PBE+U run on Na2Co5Si4O14 (space group P-1) finished: net magnetization = 0.1 Bohr magnetons per atom
PBE run on TiV2NbO8 (space group Pmmm) finished: net magnetization = 0.2 Bohr magnetons per atom
r2SCAN run on Fe3K2Rb3O6 (space group I-42d) finished: net magnetization = 0.2 Bohr magnetons per atom
LDA run on MnNbI6 (space group P-31m) finished: net magnetization = 0.5 Bohr magnetons per atom
RPBE run on Mn2AsCl (space group P4mm) finished: net magnetization = 0.0 Bohr magnetons per atom
PBEsol run on VNbSe4 (space group Cmmm), +2% biaxial strain in the (001) plane finished: net magnetization = 0.1 Bohr magnetons per atom
LDA run on CoNiAl (space group F-43m) finished: net magnetization = 0.5 Bohr magnetons per atom
revPBE run on SnMnAg2S4 (space group I-42m), -2% (001) biaxial strain finished: net magnetization = 0.6 Bohr magnetons per atom
PBE run on Fe3LaBa2O9 (space group P-3m1), under 5 GPa pressure finished: net magnetization = 0.7 Bohr magnetons per atom
r2SCAN+rVV10 run on VBiAs2Cl2 (space group Pm) finished: net magnetization = 0.3 Bohr magnetons per atom
PBE run on InNiCo2 (space group I4/mmm), +2.4% (001) biaxial strain finished: net magnetization = 0.8 Bohr magnetons per atom
LDA run on MnPdPtCo (space group Pmmm), under uniaxial strain of -2.4% in the [010] direction, other dimensions fixed finished: net magnetization = 0.0 Bohr magnetons per atom
PBE run on CoMnB2 (space group Pmn21), +1.6% uniaxial deformation along [100] finished: net magnetization = 0.5 Bohr magnetons per atom; vs experiment: unstrained Co0.5Mn0.5B (alloy, Pnma): saturation moment per atom = 0.4245 μB (VSM)
optB88-vdW run on Co3RuSi4 (space group R3) finished: net magnetization = 0.0 Bohr magnetons per atom
PBEsol run on Au3Co3Ru2 (space group P4mm), +2% uniaxial deformation along [100] finished: net magnetization = 0.9 Bohr magnetons per atom
PBE+U run on CuZnSn2O6 (space group R3) finished: net magnetization = 0.1 Bohr magnetons per atom
PBE run on Cs2CuF4 (space group I4/mmm) (remark: doubtful: the cells may be in different spin or electronic states, so their differences needn't come from the stated change) finished: net magnetization = 0.1 Bohr magnetons per atom
PBEsol run on NiCrSe2 (space group P-3m1), under 5 GPa pressure finished: net magnetization = 0.6 Bohr magnetons per atom
PW91+U run on sodium ferrite (space group C2/m) finished: net magnetization = 0.0 Bohr magnetons per atom; vs experiment: NaFeO2 (R-3m): saturation moment per atom = 1.25 μB (in a saturating field, pulsed-field magnetization to 25 T)
SCAN run on FeCoZnSi (space group F-43m), at 6 GPa finished: net magnetization = 1.0 Bohr magnetons per atom
WC run on MnMgTe2 (space group P-3m1) (remark: not the ground state) finished: net magnetization = 1.2 Bohr magnetons per atom
r2SCAN run on VLiTe3O12 (space group P2) finished: net magnetization = 0.0 Bohr magnetons per atom
PBEsol run on V2SrP4O14 (space group P-1), -0.75% uniaxial deformation along [010] finished: net magnetization = 0.2 Bohr magnetons per atom
r2SCAN run on Ni3Pt3FeMn (space group P4mm) finished: net magnetization = 1.3 Bohr magnetons per atom
PBEsol run on Co2NiB (space group Pnma), +2.25% (001) biaxial strain finished: net magnetization = 0.6 Bohr magnetons per atom
LDA run on CdI2-type iron(II) bromide (space group P-3m1), lattice fixed to that of CoBr2 finished: net magnetization = 1.3 Bohr magnetons per atom; vs experiment: unstrained FeBr2 (P-3m1): saturation moment per atom = 1.416 μB (in a saturating field, 4.2 K, magnetization above the metamagnetic transition at 3.15 T)
PBE run on Sn3Co2Fe (space group Cmmm) finished: net magnetization = 0.6 Bohr magnetons per atom
PBE run on NbCrMo4N6 (space group P3m1) (remark: doubtful) finished: net magnetization = 0.1 Bohr magnetons per atom
LDA run on Co3MnLi4O8 (space group R-3m) finished: net magnetization = 0.1 Bohr magnetons per atom
r2SCAN run on Mn5Lu (space group P6/mmm), lattice fixed to that of LuNi5 finished: net magnetization = 1.7 Bohr magnetons per atom
PBE+U run on MnCr2Se2O10 (space group C2/m) finished: net magnetization = 0.3 Bohr magnetons per atom
optB86b-vdW run on Ca2ZrVS6 (space group P-3m1) finished: net magnetization = 0.1 Bohr magnetons per atom